DFT results

Within r2SCAN+rVV10, BiScSe3 (Pnma) is found to have a ρ of 6.15 g/cm³, a signed distance to the hull of all other phases (positive above) of 17 meV per atom and a cohesive energy of 4.16 eV atom⁻¹. Within r2SCAN+U, CrO6W2 (Cm) is found to have a formation energy of -2.16 eV atom⁻¹. Mo2Ni6Ta11 (Cmmm) was studied in r²SCAN, where its atomic volume equals 15.4 Å3/atom. Within r2SCAN+rVV10, GeO3Pb (P-31c) is found to have a bulk modulus B of 47 GPa. When GeO3Pb (Pm-3m) is measured, the bulk modulus is 196 GPa (powder, Birch-Murnaghan fit to diamond-anvil-cell P-V data). Within HSE, TlTcO4 (I41/a) is found to have a calculated Eg^dir of 3.24 eV. LiLu2O4Rb (R-3m) was studied in r2SCANh, where its atomic volume equals 13.8 Å3/atom. PbHfO3 (Imma) was studied in GGA-PBE, where its bulk modulus B equals 156 GPa. Measurements on PbHfO3 (orthorhombic perovskite, Pbam) find a bulk modulus of 142 GPa. Sn5Sb2Se8 (P-3m1) was studied in r2SCAN+rVV10, where its calculated energy gap equals 0.06 eV.